formula; space group; system; theory; result; expt.
ordered Sn0.5Ge0.5O2; Cmmm; -; r²SCAN; calculated direct band gap 1.679 eV; -
diamond cubic Si; Fd-3m; at 6 GPa; GW (G₀W₀@PBE); calculated band-gap energy 1.0 eV; Si (diamond cubic, Fd-3m) at ambient pressure: band gap = 1.1 eV
SrGaGeH; P3m1; +1% biaxial strain in the (0001) plane; GGA-PBEsol; K0 49 GPa; -
AlGa2P3; Imm2; -; LDA; calculated band-gap energy 1.5 eV; -
ordered In0.25Ga0.75P; P-4m2; -; LDA; E_f -0.3 eV/atom; -
ordered In0.5Al0.5N; R-3m; using the ScAlN2 cell parameters; GGA-PBEsol; "mean nearest-neighbor separation 2.094 Å; average In-site bond length (6 nearest neighbors) 2.236 Å"; -
CoAgAl3; P3m1; -; PET-OMat-S (machine-learned potential); "elastic stiffness c44 63.95 GPa; polycrystalline Poisson's ratio ν (Hill average) 0.266; longitudinal acoustic velocity (polycrystalline average) 6.039 km/s; aggregate shear-wave velocity VS 3.411 km/s; Debye temperature (elastic) 452.1 K"; -
Au (gold); -; (110) in-plane biaxial strain of +3%; MACE-MPA-0 (machine-learned potential); mean atomic volume 19 Å³ per atom; unstrained Au (Fm-3m): volume = 16.88 Å³/atom (293 K, diffraction)
MgNaGe; P4/nmm; -; GGA-PBEsol; "free-carrier plasma energy averaged over all directions 3.985 eV; in-plane Drude plasma frequency 4.691 eV; ħω_p,c 1.901 eV; mean ρ0 × λ over crystal directions 18.79 10⁻¹⁶ Ω m²; resistivity–mean free path product in the basal plane 14.01 10⁻¹⁶ Ω m²; ρ × λ parallel to the c axis 59.18 10⁻¹⁶ Ω m²"; -
ZnSr2N2; I4/mmm; (001) in-plane biaxial strain of +0.75%; vdW-DF-C09; mean atomic volume 19 Å³ per atom; unstrained ZnSr2N2 (I4/mmm): volume = 19.24 Å³/atom (diffraction)
NiAs-type scandium monotelluride; P63/mmc; +2.4% uniaxial strain parallel to [0001]; r²SCAN; "density of electronic states g(E) within roughly 0.2 eV on either side of the Fermi level 0.722 states/eV per atom; mean Fermi velocity ⟨vF⟩ 3.608 10⁵ m/s; free-carrier plasma energy averaged over all directions 3.168 eV; in-plane Drude plasma frequency 2.784 eV; ħω_p,c 3.823 eV; mean ρ0 × λ over crystal directions 18.90 10⁻¹⁶ Ω m²"; -
rutile tin dioxide; -; +1% uniaxial strain parallel to [001]; HSE06@PBE; calculated band-gap energy 2.7 eV; SnO2 (P42/mnm): band gap = 3.6 eV (n-type)